Task: estimate the DFT-r2SCAN result for Ba6Hf5TaO17N (Pmmm).
Answer: formation energy -3.48 eV atom⁻¹

Task: estimate the DFT-r2SCAN result for CsB2PO6 (Pna21) (no spin).
Answer: density 3.48 g/cm³ and cohesive energy Ec 5.83 eV atom⁻¹

Task: estimate the r2SCAN+rVV10 result for InSb2Se2S2Cl (C2/m).
Answer: minimum optical phonon frequency at q = 0 40 cm-1, frequency of the highest optical mode at the Γ point (LO–TO splitting included) 300 cm-1 and average frequency of the IR-active modes 72 cm-1

Q: What does r2SCAN+rVV10 give for Sn3P4 (P-43m)?
A: The net magnetization is 0.00 μB/atom.

Task: estimate the DFT-r2SCAN result for NaMg5CdInO8 (P-1).
Answer: theoretical band gap 2.59 eV

Task: estimate the r2SCAN+rVV10 result for GaBi (Pbcm).
Answer: spectral width of the hyperbolic region 0.00 eV, CIELAB chroma 2, lightness L* 86, a* (redness/greenness) 1, color coordinate b* 2 and minimum plasma energy over polarizations 1.25 eV

Q: What does DFT-r2SCAN give for Pt3AlO6 (R3m)?
A: The shear modulus μ is 36 GPa and the Young's modulus (Y) is 92 GPa.

Task: estimate the DFT-HSE06 result for Li2CuVSe2S2 (Pmn21).
Answer: theoretical Eg (direct) 1.84 eV

Task: estimate the DFT-r2SCAN result for KMo3S3 (P63/m).
Answer: net magnetization 0.00 μB/atom

Task: estimate the r2SCAN+rVV10 result for Mg(OH)Br (P63mc).
Answer: density 3.62 g/cm³, energy relative to competing phases 60 meV per atom and cohesive energy Ec 3.93 eV atom⁻¹

Task: estimate the DFT-r2SCAN result for CaLaRu (P4/mmm).
Answer: bulk modulus K 47 GPa

Task: estimate the DFT-r2SCAN result for BaHgGeTe4 (Ama2).
Answer: average volume per atom 37.6 Å3/atom

Q: What does DFT-r2SCAN give for C14 Laves phase CaCd2?
A: The bulk modulus K is 47 GPa.

Task: estimate the DFT-r2SCAN result for LiLa3Al6Th4Si6O10 (R3m).
Answer: average volume per atom 17.8 Å3/atom

Task: estimate the PBE0 result for AlB3O6 (P63/m).
Answer: net magnetization 0.00 μB/atom

Task: estimate the r2SCAN+U result for CrSnRuO6 (P42nm).
Answer: formation energy -1.75 eV atom⁻¹

Q: What does DFT-r2SCAN give for Al5BO5(10-12) (P3) (remark: may be polar)?
A: The surface energy γ is 1.74 J/m2.

Q: What does DFT-r2SCAN give for CoAs (Pnma)?
A: The average volume per atom is 13.2 Å3/atom.
Experimentally, it has a volume of 13.52 Å³/atom (diffraction).

Task: estimate the DFT-r2SCAN result for Pb2Bi (P-3m1).
Answer: formation energy 0.08 eV atom⁻¹

Q: What does DFT-r2SCAN give for La4COBr2 (P-3m1)?
A: The theoretical band gap is 0.00 eV.

Task: estimate the DFT-r2SCAN result for Tb5YN4 (R-3m).
Answer: formation energy -1.53 eV atom⁻¹

Task: estimate the DFT-r2SCAN result for Mg3GeSe4 (Cmmm).
Answer: net magnetization 0.00 μB/atom

Q: What does DFT-r2SCAN give for Ti3O(0001) (R-3c)?
A: The workfunction is 4.42 eV.

Q: What does r2SCAN with the coupling to phonons give for Nd9Th (P4/m)?
A: The r2SCAN Sommerfeld coefficient is 61.86 mJ/(mol K²).